{"formula": "CuRhTiSi₂", "sg": "I4̄m2", "xc": "HSE12", "theoretical band gap [eV]": 0.00}
{"formula": "Fr6Se2IBr", "sg": "P-6m2", "case": "-2% biaxial strain in the (0001) plane", "xc": "r2SCAN", "strain energy Es [meV per atom]": 2.245, "mean biaxial stress (tension positive) [GPa]": -0.314}
{"formula": "InAlAc₂Te₄", "sg": "Pm", "xc": "PBEsol", "V/N [A^3/atom]": 31.4}
{"formula": "IrCdNaH₆", "sg": "F4̄3m", "xc": "PET-OMat-S (machine-learned potential)", "frequency of the lowest Γ-point optical mode (negative values denote imaginary frequencies) [1/cm]": 54.03}
{"formula": "RhAgW₂", "sg": "Pmm2", "xc": "PET-OMat-S (machine-learned potential)", "remark": "without LO-TO splitting", "ω_max(Γ) [1/cm]": 210}
{"formula": "AlN", "sg": "R3m", "case": "uniaxial [0001] strain of -1.6%", "xc": "rSCAN", "strain energy Es [meV per atom]": 3.533, "tension-positive uniaxial stress [GPa]": -6.717}
{"formula": "Cu2SiSe3", "sg": "Cmc21", "xc": "PET-OMAD-S (machine-learned potential)", "B0 [GPa]": 71}
{"formula": "Ag₅Pt", "sg": "P6̄m2", "xc": "LDA", "ΔHf [eV per atom]": -0.01}
{"formula": "Hg₂Sr₂PAs", "sg": "P6̄m2", "xc": "vdW-DF-C09", "V/N [A^3/atom]": 25.2}
{"formula": "GaRuSc", "sg": "P6̄2m", "xc": "PBEsol", "V/N [A^3/atom]": 15.9}
{"formula": "CuRh₂W", "sg": "I4/mmm", "xc": "HSE06", "density of states N(E) averaged over approximately EF ± 0.2 eV [states/eV per atom]": 0.347, "average vF [10⁵ m/s]": 6.979}
{"formula": "PtNi", "sg": "R3̄m", "case": "+0.75% biaxial strain parallel to (101̄0)", "measured": "unstrained Ni0.5Pt0.5 (alloy, Fm-3m): ordered moment 0.28 μB (for Ni, magnetic diffuse neutron scattering)", "xc": "LDA", "density of states N(E) averaged over approximately EF ± 0.2 eV [states/eV per atom]": 1.633, "average vF [10⁵ m/s]": 3.112, "near-EF spin polarization [%]": -66.26, "maximum site-projected spin moment [Bohr magnetons]": 0.755}
{"formula": "ZnHg₆S₂Se₅", "sg": "R3m", "xc": "r2SCAN", "remark": "without LO-TO splitting", "ω_max(Γ) [1/cm]": 259}
{"formula": "Ir₂CaBaN₂", "sg": "P4̄m2", "xc": "PBEsol", "remark": "doubtful: two programs disagree under PBEsol", "ħω_p,c [eV]": 1.563, "ρ0 × λ (∥ c) [10⁻¹⁶ Ω m²]": 89.53}
{"formula": "Ga₃InP₃Sb", "sg": "P3m1", "case": "at a pressure of 1 GPa", "xc": "SOGGA", "V/N [A^3/atom]": 22.8}
{"formula": "K4LiI5", "sg": "R-3m", "xc": "PBEsol", "remark": "without LO-TO splitting", "ω_max(Γ) [1/cm]": 222}
{"formula": "Al2PBi", "sg": "I-42d", "case": "-1.5% uniaxial strain along [001]", "xc": "DSH", "theoretical lowest direct bandgap [eV]": 1.337}
{"formula": "1T-TiS2", "sg": "P-3m1", "case": "+3.38% shear strain between [11-20] and [1-100]", "xc": "SCAN+rVV10", "density of states N(E) averaged over approximately EF ± 0.2 eV [states/eV per atom]": 0.063, "strain energy Es [meV per atom]": 4.799, "shearing stress [GPa]": 2.254}
{"formula": "VNbTaN₃", "sg": "P6̄", "xc": "SevenNet-0 (machine-learned potential)", "frequency of the lowest Γ-point optical mode (negative values denote imaginary frequencies) [1/cm]": 77.28}
{"formula": "KTiF5", "sg": "Immm", "xc": "r²SCAN+D3(BJ)-ATM", "remark": "doubtful", "effective mass of electrons [m_e]": 4.07}
{"formula": "CaGeTe2", "sg": "P4/mmm", "xc": "LDA", "B0 [GPa]": 53}
{"formula": "RhRu", "sg": "P4/nmm", "xc": "HSE06", "theoretical band gap [eV]": 0.00}
{"formula": "WVNb", "sg": "P4/nmm", "xc": "PBEsol", "remark": "without LO-TO splitting", "ω_max(Γ) [1/cm]": 295}
{"formula": "Tl₂KNaBr₄", "sg": "Cmmm", "xc": "MACE-MPA-0 (machine-learned potential)", "G_VRH [GPa]": 6.77, "isotropic Young's modulus in the Voigt–Reuss–Hill (VRH) scheme [GPa]": 18.05, "maximum zone-centre vibrational frequency of the computational cell [1/cm]": 117.7, "energy of mixing ΔE_mix (reference states: NaTl₃Br₄ and NaK₃Br₄, both in space group Cmmm) [meV per atom]": -2.699, "Hill-averaged Poisson ratio": 0.334, "longitudinal wave velocity of the polycrystalline aggregate [km s⁻¹]": 2.451}